Computed values

Cu2GeSe2S in Cc by r²SCAN -> incompressibility 72 GPa
CuZn3 in P63/mmc by r²SCAN -> cell volume per atom 13.1 Å³/atom
Ti2Ge3Si in C2221 by r²SCAN -> ρ 6.16 g cm⁻³, decomposition energy ΔEd (compound minus competing phases) 77 meV/atom, energy of cohesion 4.69 eV per atom, density of states at the Fermi level 0.35 per eV per atom
triclinic Cu₇Zn₄Ge in P1, #1 by r²SCAN -> ΔHf -0.05 eV per atom
Hf5Sb9 in P4/n by r²SCAN -> cell volume per atom 24.1 Å³/atom
orthorhombic Cs₃TlBi₂ in Ibam, #72, hydrogen in an interstitial position by the study of a defect (r2SCAN+rVV10, against HSE06's band edges) -> formation energy of the defect with the Fermi level at mid-gap, under growth conditions that favour it 1.01 eV
rhombohedral CrSnO₂ in R3̄m, #166 by r²SCAN -> cell volume per atom 13.2 Å³/atom
tetragonal MgCdTe₂ in P4̄m2, #115 by the study of doping limits (r2SCAN, against HSE06's band edges) -> n-type pinning energy below the CBM -0.08 eV, p-type Fermi-level pinning energy above the valence-band maximum 0.09 eV, max(n-type doping limit below CBM, p-type doping limit above VBM) 0.09 eV
monoclinic Mg₃Se₂S in Cc, #9 by r²SCAN -> energy of the self-trapped hole level above the valence band maximum 0.63 eV, EST (hole) 0.184 eV
monoclinic Ca₂PaP₃ in C2/m, #12 by r²SCAN -> ΔHf -1.48 eV per atom
tetragonal ZrGeSb in P4/nmm, #129 by r2SCAN+rVV10 -> surface energy of the most stable facet and termination 1.01 J/m^2
tetragonal Fe3B in I-4 by r²SCAN -> maximum local magnetic moment 2.65 μB, magnetic polarization J 2.15 T, unsigned degree of spin polarisation at EF 33 %, energy gain of the FM state over the most stable alternative spin configuration 127 meV per magnetic atom [expt.: saturation magnetisation = 1.61 T (tetragonal, 298 K)]
rhombohedral MgTlAs (0001) in R3̄m, #166 by optB86b-vdW -> E_vac − E_VBM 3.55 eV
CuMg2IrO6 in P1 by r²SCAN -> ρ 6.47 g cm⁻³, decomposition energy ΔEd (compound minus competing phases) 46 meV/atom, energy of cohesion 4.76 eV per atom
HfNi2Si3 in I4/mmm by r²SCAN -> calculated band-gap energy 0.00 eV
monoclinic La₂Au₅Sn₃ in C2/c, #15 by r²SCAN -> ρ 11.26 g cm⁻³, decomposition energy ΔEd (compound minus competing phases) 20 meV/atom, energy of cohesion 4.12 eV per atom, density of states at the Fermi level 0.45 per eV per atom
V3PdCu in P4/nmm by r²SCAN -> incompressibility 159 GPa
cubic antiperovskite Ca₃AuN (110) by r2SCAN+rVV10 -> electron work function 2.78 eV
tetragonal Ti₃O₄ in I4/mmm, #139 by r²SCAN -> incompressibility 233 GPa
rhombohedral Fe₇Ga₃ (0001) in R3̄m, #166, slab: large by r²SCAN -> ΔE_ads(COOH) at the r²SCAN level -1.11 eV, ΔE_ads(HCOO) at the r²SCAN level -2.36 eV, ΔEad(COOH) − ΔEad(HCOO) from DFT with r²SCAN 1.251 eV
CsCl-type LaZn by r2SCAN+rVV10 -> ΔHf -0.32 eV per atom [expt.: formation enthalpy = -60 kJ/mol (give or take 0.053, at 298 K, by solution calorimetry in tin)]
triclinic Ba₄Fe₄O₁₁ (11̄2) in P1, #1 by r²SCAN (remark: may be polar) -> surface formation energy 0.85 J/m^2
yttrium iron garnet (YIG) by r²SCAN -> ρ 5.20 g cm⁻³, decomposition energy ΔEd (compound minus competing phases) -16 meV/atom, energy of cohesion 6.04 eV per atom [expt.: density = 5.17 g/cm³ (ceramic, X-ray density, X-ray diffraction)]
Fe2Ga3 in P-3m1, (0001) surface by r²SCAN -> surface formation energy 1.53 J/m^2